First-principles data

Q: What does PBEsol give for a (10-11)-oriented Co5Te6 surface (R-3) (16.2 Å thick film)?
A: The surface energy is 0.72 J/m².

Task: estimate the B1WC result for AgNi2IO6 (R3).
Answer: theoretical widest gap near the Fermi level 1.096 eV, theoretical gap between filled and empty levels 1.096 eV and largest spin moment on one atom 1.578 μB

Q: What does LDA give for cubic TaC?
A: The density of states within about 0.4 eV of the Fermi level is 0.318 states/eV per atom.

Task: estimate the MACE-MPA-0 (machine-learned potential) result for a (001)-oriented Ni2Ti3Si4 surface (C2/m) (20.4 Å thick film).
Answer: surface energy 1.89 J/m²

Q: What does r2SCAN give for a neutral Fe vacancy in FeTlS2 (C2/m) (32-atom supercell) (remark: doubtful: the cells may be in different spin or electronic states, so their differences needn't come from the stated change)?
A: The density of states within about 0.4 eV of the Fermi level is 0.359 states/eV per atom.

Q: What does rev-vdW-DF2 give for YZnPS (R-3m)?
A: The mean electron mass is 0.17 electron masses.

Q: What does PBEsol+SOC give for neutral Al on the Sb site in Al5P4Sb (I-4) (40-atom supercell)?
A: The net spin moment of the cell is 2 μB, the largest spin moment on one atom is 0.156 μB and the largest orbital moment on one atom, in size is 0.001 μB.

Q: What does HSE06 give for a (10-11)-oriented Ir3Hf2Y2 surface (R-3m) (7.8 Å thick film)?
A: The work function is 3.04 eV.

Task: estimate the HSE06 result for a (100)-oriented MgBaAsH surface (P4/nmm) (11.0 Å thick film).
Answer: distance between the film's outermost nuclei 8.802 Å and shortest distance between two atoms 2.489 Å

Task: estimate the SevenNet-0 (machine-learned potential) result for Ti2C (P-3m1).
Answer: energy of formation -0.74 eV per atom

Q: What does rev-vdW-DF2 give for SrGe2I3Br3 (Cm)?
A: The energy of formation is -1.21 eV per atom.

Q: What does PBEsol give for a Cd-for-In substitution (site 3 of 4) in AlGa2In4P7 (R3m) (1-in-12 replacement) (remark: doubtful: it relaxed to a cell whose proportions differ from the given one's by over 8%)?
A: The substitution energy is 0.93 eV.

Task: estimate the r2SCAN result for CaSrGe (P-62m).
Answer: volume 30.6 Å³ per atom
In experiments on CaSrGe (Pnma), the volume is 30.77 Å³/atom (diffraction).

Q: What does EAM (force field) give for TiTa2W2Mo4 (C2/m)?
A: The shear modulus (Hill average) is 104.5 GPa, the Young's modulus (Hill average) is 272.8 GPa, the Poisson's ratio (Hill average) is 0.305, the longitudinal speed of sound in a polycrystal is 5.332 km/s, the transverse speed of sound in a polycrystal is 2.823 km/s and the elastic Debye temperature is 370.2 K.

Q: What does r2SCAN+rVV10 give for a Re-for-Cu substitution in AlCu2Ti (Fm-3m) (25% Re doping)?
A: The density of states within about 0.4 eV of the Fermi level is 0.492 states/eV per atom.

Q: What does MACE-MPA-0 (machine-learned potential) give for GaAl2In3Sb6 (P31m)?
A: The volume is 32.9 Å³ per atom.

Q: What does PBEsol give for Al6Pt2W3Nb (R3m)?
A: The density of states within about 0.4 eV of the Fermi level is 0.367 states/eV per atom, the shear modulus (Hill average) is 124.6 GPa, the Young's modulus (Hill average) is 310.1 GPa, the highest zone-centre vibration of the computed cell is 589.4 cm⁻¹, the energy of mixing from W2PtAl3 and Nb2PtAl3 in the R-3m structure is -16.71 meV/atom and the Poisson's ratio (Hill average) is 0.244.

Q: What does HISS give for the (110) surface of La3AuZn2 (P4/mmm) (5.3 Å film) (remark: doubtful: it includes the strain energy of another functional's geometry)?
A: The surface energy is 0.90 J/m².

Task: estimate the LDA result for an As-for-S substitution (site 4 of 6) in Sn2S3Se (P3m1) (1-in-18 replacement).
Answer: net spin moment of the cell 0.999 μB and largest spin moment on one atom 0.499 μB

Q: What does r2SCAN give for TiRhCu2 (I4/mmm)?
A: The density of states within about 0.4 eV of the Fermi level is 0.396 states/eV per atom.

Task: estimate the PBEsol result for SnIrSc (P-62m).
Answer: lowest optical phonon at the zone centre (negative if imaginary) 90.63 cm⁻¹

Task: estimate the PBEsol result for PbZrCa2O6 (R3).
Answer: elastic constant C44 63.05 GPa, Poisson's ratio (Hill average) 0.303, longitudinal speed of sound in a polycrystal 6.130 km/s, transverse speed of sound in a polycrystal 3.258 km/s and elastic Debye temperature 454.7 K

Task: estimate the HSE06 result for the (110) surface of VRh2Ga (P4/mmm) (5.9 Å film) (remark: doubtful: it includes the strain energy of another functional's geometry).
Answer: surface energy 2.13 J/m²

Q: What does SG4 give for a (010)-oriented Ga2CuAsSe2 surface (Cmc21) (10.3 Å thick film)?
A: The ionization potential is 4.79 eV.